Q: What does PBE give for O incorporated on the N sublattice (O_N) (site 3 of 4) in indium gallium aluminum nitride (InGa4AlN6) (space group Cm, monoclinic) (1 in 18)?
A: The lattice constant a is 5.668 Å, the lattice constant b is 9.802 Å, the lattice constant c is 5.319 Å, the mean distance from the doped site to its 4 nearest neighbours is 2.056 Å and the change in volume per atom is 0.940 %.

Task: estimate the r²SCAN result for In4GaSb5 (space group I-4m2).
Answer: lattice constant a 4.586 Å, lattice constant c 32.27 Å, density 5.567 g/cm³, mean distance to the nearest neighbour 2.792 Å and shortest distance between two atoms 2.712 Å

Task: estimate the PBEsol result for the Fe-Co compound Fe7Co (space group Im-3m, cubic).
Answer: lattice constant a 5.587 Å

Task: estimate the PBE result for ordered Sn0.5Ge0.5 (space group P-3m1, trigonal).
Answer: lattice constant a 4.363 Å, lattice constant c 7.292 Å, density 5.286 g/cm³, mean distance to the nearest neighbour 2.656 Å and shortest distance between two atoms other than H 2.621 Å

Task: estimate the PBEsol result for vanadium incorporated on the Ti sublattice in CaCl2-type TiO2 (space group Pnnm, orthorhombic) (under -1.2% of biaxial strain in the (100) plane, 1 in 8).
Answer: lattice constant a 4.539 Å, lattice constant b 4.641 Å, lattice constant c 2.907 Å, mean distance from the doped site to its 6 nearest neighbours 1.913 Å and change in volume per atom -0.493 %

Task: estimate the r²SCAN result for Al incorporated on the Ge sublattice (Al_Ge) (next to 6 Co and 3 Ti) in Ti3Co3Ge2Si (space group P3, trigonal) (1 in 6).
Answer: lattice constant a 6.039 Å, lattice constant c 3.779 Å, mean distance from the doped site to its 9 nearest neighbours 2.499 Å and change in volume per atom 0.205 %

Q: What does PBEsol give for palladium selenide (PdSe) (space group P4_2/m, tetragonal)?
A: The lattice constant a is 6.713 Å and the lattice constant c is 6.913 Å.
Measurements on it find a = 6.733 Å (B34, PdS type).

Task: estimate the r²SCAN result for Cd substituting for In (site 3 of 5) in La3In8Pb (space group Pmmm) (12.5% Cd).
Answer: lattice constant a 4.769 Å, lattice constant b 4.831 Å, lattice constant c 14.25 Å, mean distance from the doped site to its 12 nearest neighbours 3.363 Å and change in volume per atom -0.306 %

Q: What does r²SCAN give for the Ag-Cu-Al compound Ag3Cu4Al3 (space group P3m1, trigonal)?
A: The lattice constant a is 2.801 Å and the lattice constant c is 21.21 Å.

Task: estimate the PBE result for Cd substituting for Al in RhCuAl4 (space group I422) (1 in 16).
Answer: lattice constant a 6.064 Å, lattice constant c 5.102 Å, mean distance from the doped site to its 15 nearest neighbours 3.038 Å and change in volume per atom 1.587 %

Task: estimate the PBEsol result for Zr incorporated on the Sc sublattice (Zr_Sc) (site 1 of 2) in lutetium scandium nitride (LuSc3N4) (space group R-3m, rhombohedral) (1 in 12).
Answer: lattice constant a 3.205 Å, lattice constant c 31.42 Å, mean distance from the doped site to its 6 nearest neighbours 2.238 Å and change in volume per atom 0.175 %

Q: What does PBE+D3(BJ) give for Zn incorporated on the Al sublattice (Zn_Al) (site 1 of 4) in ordered AlSe0.75S0.25 (space group P3m1, trigonal) (1 in 16)?
A: The lattice constant a is 3.708 Å, the lattice constant c is 15.80 Å, the mean distance from the doped site to its 4 nearest neighbours is 2.411 Å and the change in volume per atom is -0.924 %.

Task: estimate the PBEsol result for half-Heusler ZrNiSn (space group F-43m).
Answer: lattice constant a 6.070 Å, density 7.978 g/cm³, mean distance to the nearest neighbour 2.628 Å and shortest distance between two atoms 2.628 Å
As measured, it has a = 6.11 Å (half-Heusler, MgAgAs type) and a density of 7.81 g/cm³ (MgAgAs type, X-ray density, X-ray powder diffraction).

Q: What does PBEsol give for Zr substituting for Hf in rock-salt HfC (space group Fm-3m) (1 in 16)?
A: The lattice constant a is 4.621 Å, the mean distance from the doped site to its 6 nearest neighbours is 2.319 Å and the change in volume per atom is 0.183 %.

Q: What does PBE+D3(BJ) give for Sb incorporated on the S sublattice (Sb_S) in ordered CuS0.5Te0.5 (space group P4mm, tetragonal) (6.25% Sb)?
A: The lattice constant a is 3.684 Å, the lattice constant c is 5.455 Å, the mean distance from the doped site to its 4 nearest neighbours is 2.672 Å and the change in volume per atom is 1.048 %.

Task: estimate the LDA result for the Sr-Pd compound SrPd5 (space group P6/mmm, hexagonal).
Answer: lattice constant a 5.309 Å and lattice constant c 4.317 Å
Measurements on SrPd5 (P6/mmm) find a = 5.41, c = 4.42 Å (quoted from Pearson's handbooks).